Task: estimate the PBEsol result for Na2CuAs in Cmcm (+1% uniaxial strain along [001]) (remark: without LO-TO splitting).
Answer: top zone-centre optical mode 297 cm^-1

Q: What does rVV10 give for Ag₂TeI₆ in R3̄, rhombohedral (remark: without LO-TO splitting)?
A: The top zone-centre optical mode is 139 cm^-1.

Q: What does LDA give for NbPt in Pmma?
A: The atomic volume is 15.5 Å³ per atom.

Task: estimate the LDA result for Cs₂PtH₄ in I4/mmm, tetragonal.
Answer: calculated energy band gap 2.29 eV

Task: estimate the r²SCAN result for Ir2CoNi in C2/m (+1.5% uniaxial strain along [100], other dimensions held).
Answer: D(E) averaged from about 0.2 eV below to about 0.2 eV above EF 0.980 states/eV per atom, average band velocity magnitude at EF 3.929 10⁵ m/s, electron spin polarization in an energy window around EF -23.50 %, largest atomic spin magnetic moment 2.125 Bohr magnetons, energy difference ΔE with respect to the unstrained lattice 4.112 meV atom⁻¹ and uniaxial stress (tension positive) 6.758 GPa

Q: What does PBEsol give for Ba₂NiHg in R3m, rhombohedral (fixed Ba₂NiZn cell) (remark: without LO-TO splitting)?
A: The top zone-centre optical mode is 208 cm^-1.

Task: estimate the r²SCAN result for Mo₂GaC in C2/m, monoclinic.
Answer: E_form -0.06 eV per atom

Q: What does PBEsol give for Sr2AuN in R-3m (remark: doubtful)?
A: The electron effective mass m* is 0.14 m0.

Q: What does r²SCAN give for zinc-blende aluminum nitride (P = 16 GPa)?
A: The atomic volume is 9.7 Å³ per atom.
In experiments on AlN (P63mc) at ambient pressure, the volume is 10.43 Å³/atom (diffraction).

Q: What does PBEsol give for Mg₂ZnN₂ in C2/m, monoclinic?
A: The frequency of the lowest Γ-point optical mode (negative values denote imaginary frequencies) is 106.8 cm^-1.

Q: What does r²SCAN give for IrAl₇ in Cmmm, orthorhombic?
A: The atomic volume is 15.0 Å³ per atom.

Q: What does LDA give for ZnAlPSe in R3m, rhombohedral?
A: The direction-averaged hole mass mh (harmonic mean) is 0.295 m0.

Task: estimate the PET-MAD-S 1.6+D3(BJ) (machine-learned potential) result for In4AlGaP2As4 in Cm (remark: without LO-TO splitting).
Answer: top zone-centre optical mode 361 cm^-1

Task: estimate the r²SCAN result for Sr₂RuGaO₆ in Fm3̄m, cubic (remark: not the ground state).
Answer: net spin moment 0.30 μB per atom

Task: estimate the r²SCAN result for Sr₂Mn₂OSe₂F₂ in I4/mmm, tetragonal (P = 12 GPa).
Answer: net spin moment 1.11 μB per atom

Task: estimate the HSE06+BSE result for Ba2P2O7 in C2/m.
Answer: Eb (lowest direct exciton) 1.019 eV and index of refraction n at a wavelength of 589 nm accounting for electron-hole attraction 1.730

Task: estimate the PET-OMat-S (machine-learned potential) result for NbNiCuAl in P6₃mc, hexagonal.
Answer: Hill shear modulus 74.42 GPa, Hill Young's modulus EH 192.9 GPa, elastic stiffness constant C11 251.5 GPa, elastic stiffness constant C12 115.3 GPa, elastic stiffness constant C13 99.03 GPa and elastic stiffness constant C33 289.5 GPa

Task: estimate the MACE-MPA-0 (machine-learned potential) result for ScAgZnAl in F4̄3m, cubic (+3% isotropic strain within the (001) plane).
Answer: atomic volume 17.5 Å³ per atom

Q: What does PBEsol give for silver aluminum selenide (AgAlSe₂) in R3̄m, rhombohedral?
A: The frequency of the lowest Γ-point optical mode (negative values denote imaginary frequencies) is 58.45 cm^-1.

Task: estimate the PBEsol result for Ag₂SiS₃ in Cc, monoclinic (P = 8 GPa).
Answer: total (electronic + ionic) dielectric constant 11.6

Task: estimate the PBEsol result for Zr₂Mg₃Ge in Pmm2, orthorhombic (remark: without LO-TO splitting).
Answer: top zone-centre optical mode 358 cm^-1

Q: What does WC give for Ba₂CuO₄ in I4/mmm, tetragonal?
A: The E_form is -2.01 eV per atom.

Task: estimate the HSE12 result for TiVW2 in P4/mmm.
Answer: frequency of the lowest Γ-point optical mode (negative values denote imaginary frequencies) 68.19 cm^-1

Task: estimate the r²SCAN result for beryllium telluride (BeTe) in P4₂/mnm, tetragonal.
Answer: frequency of the lowest Γ-point optical mode (negative values denote imaginary frequencies) 23.93 cm^-1, lattice thermal conductivity (κxx + κyy + κzz)/3 at 300 K 26.96 W/(m·K), κL perpendicular to c at 300 K 21.24 W/(m·K), phonon thermal conductivity along the c-axis at 300 K 38.40 W/(m·K) and orientation-averaged phonon thermal conductivity at 300 K for isotopically pure material 32.88 W/(m·K)

Task: estimate the r²SCAN result for Ge₃SeTe₂ in C2/c, monoclinic.
Answer: ρ 6.071 g cm⁻³, average nearest-neighbor distance ⟨dNN⟩ 2.864 angstrom, a 7.153 angstrom, b 12.48 angstrom, c-axis length 7.178 angstrom and conventional-cell β 109.5 deg

Task: estimate the optPBE-vdW result for RuIn₃ in P4₂/mnm, tetragonal (+2% isotropic strain within the (110) plane).
Answer: energy difference ΔE with respect to the unstrained lattice 8.249 meV atom⁻¹ and mean in-plane stress (negative in compression) 2.801 GPa

Q: What does PBEsol give for Cs₂K₃NaH₄Cl₂ in C2, monoclinic?
A: The electron effective mass m* is 0.57 m0.

Q: What does LDA give for PtCo₂Al in I4̄m2, tetragonal?
A: The D(E) averaged from about 0.2 eV below to about 0.2 eV above EF is 1.081 states/eV per atom, the average band velocity magnitude at EF is 2.207 10⁵ m/s, the electron spin polarization in an energy window around EF is -53.18 % and the largest atomic spin magnetic moment is 1.418 Bohr magnetons.

Q: What does GFN1-xTB (tight binding) give for WNbS₂Se₂ in Amm2, orthorhombic (remark: doubtful: it relaxed to a cell whose proportions differ from the given one's by over 8%)?
A: The calculated energy band gap is 0.00 eV.

Task: estimate the HSE06 result for silver tetracyanoborate (AgBC₄N₄) in P4̄3m, cubic (+2.25% [111] uniaxial strain, lateral dimensions fixed).
Answer: calculated energy band gap 6.04 eV

Task: estimate the evGW0@r²SCAN result for YSc₂InN₄ in I4/mmm, tetragonal (under uniaxial strain of +1% in the [110] direction).
Answer: calculated energy band gap 1.74 eV

Q: What does PBEsol give for LiCa₄B₃N₆ in Im3̄m, cubic?
A: The atomic volume is 12.5 Å³ per atom.
When LiCa4B3N6 (Im-3m) is measured, the volume is 12.86 Å³/atom (diffraction).